First-principles data

| compound | symmetry | system | method | remark | result | experiment |
|---|---|---|---|---|---|---|
| CaGeO3 | R-3 | neutral Ca vacancy, 40-atom cell | PBE0 | - | computed widest band gap in the vicinity of the Fermi level 4.402 eV; computed HOMO-LUMO gap 0.843 eV; net spin magnetisation per cell 2 μB; largest local spin magnetic moment μ_spin 0.445 μB | - |
| magnesium cadmium mercury telluride (MgCd2HgTe4) | Amm2 | - | TPSS | - | computed widest band gap in the vicinity of the Fermi level 0.575 eV; computed HOMO-LUMO gap 0.575 eV | - |
| BaPdI4O12 | P1 | tin substitutional on iodine (site 3 of 4), x_Sn = 8.33% | DFT-HSE06 | doubtful | computed widest band gap in the vicinity of the Fermi level 1.868 eV | undoped BaPdI4O12 (P1): band gap = 1.97 eV (UV-vis diffuse reflectance) |
| M-yttrium orthotantalate | C2/c | - | HSEsol | - | computed widest band gap in the vicinity of the Fermi level 5.659 eV; computed HOMO-LUMO gap 5.659 eV | optical gap = 5.0 eV (single crystal, absorption edge from Tauc plots of polarized transmittance) |